DFT results

## TlI, (110) thin film, about 15 Å thick, with rubidium in place of the outermost thallium
WC results
conduction band minimum below the vacuum level: 2.97 eV

## MgSiO3, (001) thin film, roughly 7 angstroms thick
GGA-PBE results
conduction band minimum below the vacuum level: 3.42 eV

## SiO2 (010) surface (Cc), 13.1 Å thick film
r²SCAN results
conduction band minimum below the vacuum level: 4.31 eV
observed: SiO2 (phase not stated): electron affinity 0.9 eV

## rutile GeO2 (110) surface (P42/mnm), 15.7 Å thick film
PBE+D3(BJ) results
conduction band minimum below the vacuum level: 6.30 eV

## BiSbSeTe2 (P2/m), free-standing 2D crystal, 1 ML
HSE results
conduction band minimum below the vacuum level: 4.33 eV

## SnMgP2 (110) surface (I-42d), 8.4 Å thick film
HSE06@PBE results
conduction band minimum below the vacuum level: 4.10 eV

## corundum-type Rh2O3 (0001) surface, 7.0 Å thick film
r²SCAN results
conduction band minimum below the vacuum level: 4.52 eV

## GaCuSeTe (010) surface (Cc), 4.2 Å thick film
GGA-PBE results
conduction band minimum below the vacuum level: 3.77 eV

## SnO (Pmn21), free-standing 2D crystal, 3 monolayers
DFT-LDA results
conduction band minimum below the vacuum level: 3.50 eV
observed: SnO (P4/nmm): electron affinity 3.8 eV (printed film about 4 nm thick, UPS)

## GaSe, free-standing 2D crystal
GGA-PBEsol results
conduction band minimum below the vacuum level: 3.79 eV

## Sc2YN3 (010) surface (C2/m), 9.9 Å thick film
RPBE results
conduction band minimum below the vacuum level: 1.71 eV

## PtS2 (P-3m1), free-standing 2D crystal, 5 monolayers
PBE+D3(BJ) results
conduction band minimum below the vacuum level: 4.90 eV

## wurtzite BP (10-10) surface (P63mc), 5.5 Å thick film
PBE+D3(BJ) results
conduction band minimum below the vacuum level: 4.52 eV

## 2H-AlN (10-10) surface, 16.2 Å thick film
HSE06+D3(BJ)-ATM results
conduction band minimum below the vacuum level: 2.40 eV
observed: AlN (P63mc): electron affinity 1.9 eV

## gamma-TaNO (100) surface, 12.4 Å thick film
GGA-PBEsol results
conduction band minimum below the vacuum level: 4.74 eV

## SnGeC2, neutral Vac_C (next to 2 Ge and 1 Sn) in a sheet, 32-site supercell
PBE+D3(BJ) results
conduction band minimum below the vacuum level: 3.85 eV

## Ga3Te2Se, Sb_Te (site 4 of 4) in a sheet, 1/12 substitution
HSE results
conduction band minimum below the vacuum level: 5.28 eV

## PtSnSe4 (C2/m), free-standing 2D crystal, 1 ML
DFT-LDA results
conduction band minimum below the vacuum level: 4.70 eV

## ZrSSe (P3m1), sheet, 2 layers
DFT-LDA results
remark: doubtful
conduction band minimum below the vacuum level: 5.45 eV

## In2Ba3O6 (101) surface (I4/mmm), 8.2 Å thick film
GGA-PBEsol results
conduction band minimum below the vacuum level: 3.44 eV

## BeNaAs (11-20) surface (P63/mmc), 9.6 Å thick film
GGA-PBE results
conduction band minimum below the vacuum level: 2.94 eV

## Li4NH (001) surface (I41/a), 9.8 Å thick film
HSE06@PBE results
conduction band minimum below the vacuum level: 1.32 eV

## rock-salt RbCl (Fm-3m), (001) surface, 13.1 Å film
vdW-DF-cx results
conduction band minimum below the vacuum level: 0.53 eV
observed: RbCl (Fm-3m): electron affinity 0.5 eV (film, photoelectric yield with synchrotron radiation)

## B3N2As (Imm2), (100) surface, 7.1 Å film
GGA-PBE results
conduction band minimum below the vacuum level: 4.25 eV